Compound  Space group  System  Theory  Calculated bandgap [eV]  experiment
rhombohedral Pb2SnCl6  R-3m  -  HSE06  3.1  -
NaBiTe2  R-3m  -  HSE12  1.8  -
orthorhombic OsOI2  Immm  -  HISS+SOC  0.0  -
monoclinic Ca2Ge4AsP3  Pm  -  HSE06  0.0  -
V4RhAu3  I4/mmm  on the lattice of Ta4RhAu3  HSE06  0.0  -
trigonal ordered SnS1.5Te0.5  P3m1  -  HSE06  0.0  -
Co2ZnGe2  P-3m1  -  HISS  0.0  -
InGaN2  P-4m2  +1% biaxial strain in the (100) plane  HSE06  1.3  In0.5Ga0.5N (alloy, wurtzite, P63mc): band gap = 1.75 eV (film, 295 K, optical absorption)
SrPtTeO6  P312  -  HSE06  4.1  -
rhombohedral CaMgPtGaO6  R3  -  r²SCAN+D3(BJ)-ATM  0.0  -
MgSiO3  Ibam  +3.38% shear strain between [001] and [010]  r2SCAN  5.0  unstrained MgSiO3 (enstatite, Pbca): band gap = 8.8 eV (300 K, normal-incidence specular reflectance)
tetragonal BaSr2Ca3  P4/mmm  -  HSE06  0.0  -